crystal  symmetry  case  experiment  method  remark  calculated E_gap [eV]
rorisite (CaFCl)  -  constrained to the SrFCl lattice  -  HSE06@PBE  -  7.21
magnesium cadmium calcium selenide MgCdCa8Se10  P3m1  -  -  HSE06@PBE  -  1.99
Ga4TeSeS2  P3m1  +2% uniaxial strain along [1-100]  -  HSE06  -  0.72
cadmium tin oxide CdSnO3  R32  +3% equibiaxial strain in (0001), other strain components zero  unstrained CdSnO3 (Pnma): optical gap 3.0 eV (at an unstated temperature)  PBEsol  -  0.25
ordered Si0.5Sn0.5  P-6m2  -  -  HSE06@PBE  -  0.48
Pb3SrNb2O9  P-3m1  -  -  PBE0@PBE  -  4.80
Ge2SSe  P21/m  -2.4% uniaxial strain along [100], other dimensions held  unstrained Ge2SSe (alloy, Pnma): band gap 1.38 eV (polarised absorption and photoreflectance)  PW91  -  0.70
Mg3Zn5S8  Pm  -  -  PBE  -  2.42
ordered InP0.5As0.5  P3m1  -  -  PBEsol  doubtful: so small a gap may close between the k-points  0.08
gallium indium nitride Ga2InN3  P-3m1  -  -  AM05  -  0.37
sodium zinc bromide Na2ZnBr4  Pnma  -2.25% equibiaxial strain in (001), other strain components zero  -  r2SCAN  -  4.50
beta-Mg3As2  P-3m1  (10-10) plane strained biaxially by -2%  unstrained Mg3As2 (cubic, Ia-3): band gap 2.6 eV  revTPSS  -  0.90
H2MnFeO4  Pmc21  at 4 GPa  -  SCAN  -  0.00
GaAsP2  -  two-dimensional (2D) nanosheet, uniaxial strain εxx = +0.75%, x ∥ shortest lattice vector  -  HSE06@PBE  -  1.11
2H-AlP  -  -  AlP (cubic, F-43m): band gap 2.42 eV  PBEsol  -  1.82
yttrium tantalum oxide YTaO4  Cmc21  P = 10 GPa  YTaO4 (phase not stated) at ambient pressure: optical gap 5.0 eV (luminescence excitation spectrum)  HSE06@PBE  -  5.54
scandium indium gallium oxide ScInGa2O6  R3  -  -  GW (G0W0 from PBE)  -  4.36
ZrGeO4  Pmn21  +3% biaxial strain in the (100) plane  -  AM05  -  1.46
SnSi2O6  C2  -  -  r2SCAN  -  4.09
RbNaH2O2  Pm  (001) plane strained biaxially by +2%  -  PBE0  -  4.84
vanadium cobalt nickel silicide VCoNiSi  I-4m2  P = 16 GPa  -  rev-vdW-DF2  -  0.00
SrHF  F-43m  (001) plane strained biaxially by +1.5%  -  HSE06@PBE  -  5.81
BeCd2ZnSe4  Pm  -  -  PBE+D3  -  0.93
1T-WTe2  P-3m1  -  WTe2 (1T'): band gap 0.06 eV (monolayer, film, epitaxial, approximate, spin-orbit gap, STS and ARPES)  HSE06  -  0.00
Ga4GeS8  C2/m  -  -  r2SCAN  -  0.87
Cs2PdI6  Fm-3m  +2% uniaxial strain along [110], other dimensions held  -  HSE06  -  0.53
ordered PbS0.25Se0.75  I4/mmm  -  -  SCAN  -  0.39
alpha-GeSe  -  -  band gap 1.2 eV (optical)  GW (G0W0 from PBE)  -  0.88
SrTi2GeO6  P4/mmm  -  -  B3LYP  -  3.69
ordered Ga0.25Al0.75As  Amm2  -  Ga0.25Al0.75As (alloy, F-43m): band gap 2.0 eV (300 K, indirect, Schottky barrier photoresponse)  PBEsol  -  1.06
AlB2N3  Cmcm  -  -  LDA  -  2.63
Li2Ta2O3Te3  R3  -  -  PBEsol  -  0.00